Calculated properties

AlWCO in P3m1
functional: DFT-r2SCAN
formation energy: -0.78 eV/atom

CdGa2Se4 in I-4, on the lattice of CdGa2S4
functional: DFT-PBEsol
mean electron effective mass: 0.14 m_e
experimental value: unstrained CdGa2Se4 (I-4): electron mass = 0.14 m_e (single crystal, 13 K, analysis of measured exciton spectra)

MgZn2O3 in I4/mmm, -1.5% uniaxial strain along [001]
functional: DFT-PBEsol
volume: 9.6 Å³/atom

AlIn2P3 in I-4m2, no. 119
functional: PET-OMAD-S (machine-learned potential)
shear modulus (Hill average): 33.73 GPa
Young's modulus (Hill average): 87.36 GPa
elastic constant C11: 124.3 GPa
elastic constant C12: 33.35 GPa
elastic constant C13: 55.86 GPa
elastic constant C33: 99.84 GPa

NbW in P4/nmm, 4 + 4 superlattice
functional: DFT-PBEsol
density: 13.94 g/cm³
mean distance to the nearest neighbour: 2.763 Å
lattice constant a: 3.193 Å
lattice constant c: 12.93 Å
mean distance from Nb to its 8 nearest neighbours: 2.803 Å
mean distance from W to its 8 nearest neighbours: 2.751 Å

hexagonal NiTe
functional: DFT-PBEsol
density of states within about 0.2 eV of the Fermi level: 0.609 states/eV per atom
shear modulus (Hill average): 40.07 GPa
Young's modulus (Hill average): 108.1 GPa
elastic constant C11: 182.8 GPa
elastic constant C12: 99.89 GPa
elastic constant C13: 82.34 GPa

AlNiRuTa in P4mm, no. 99
functional: AM05
density of states within about 0.2 eV of the Fermi level: 0.840 states/eV per atom
mean Fermi velocity: 3.400 10⁵ m/s

ClTl in Fm-3m, no. 225
functional: TASK
calculated band gap: 4.25 eV
experimental value: ClTl (cubic, Pm-3m): band gap = 3.2 eV

BeO in P42/mnm, +0.75% shear strain between [100] and [001]
functional: PBEsol+D3(BJ)
energy relative to the unstrained cell: 0.158 meV/atom
shear stress: 0.983 GPa

NaCl-type HK
functional: DFT-PBEsol
hole mass (harmonic mean over directions): 1.076 m_e
shear modulus (Hill average): 11.43 GPa
Young's modulus (Hill average): 27.46 GPa
elastic constant C11: 33.67 GPa
elastic constant C12: 6.18 GPa
elastic constant C44: 10.10 GPa

NaCl-type AsSn
functional: DFT-PBEsol
phonon-limited resistivity at 300 K: 7.5 μΩ cm
experimental value: resistivity = 50 μΩ cm (298 K)

3C-CSi in F-43m, no. 216, biaxial ε∥ = +4.5%, (110) plane
functional: GW (G₀W₀@PBE)
calculated band gap: 1.84 eV
experimental value: unstrained CSi (β (cubic, diamond-type), F-43m): band gap = 2.2 eV